DFT results

Task: estimate the PBE+SOC result for Zr<sub>2</sub>CN (R-3m) (-1.5% equibiaxial strain in (0001)).
Answer: mean density of states in a window of roughly ±0.2 eV centred on E<sub>F</sub> 0.248 states/eV per atom and average electron speed at the Fermi level 8.066 10⁵ m/s

Task: estimate the DFT (r2SCAN) result for FeNa<sub>3</sub>P<sub>2</sub>O<sub>8</sub> (C2/c).
Answer: magnetic moment per atom 0.36 Bohr magnetons per atom
Experimentally, it has a saturation moment per atom of 0.375 μB (powder, in a saturating field, 1.4 K, pulsed-field magnetisation to 50 T).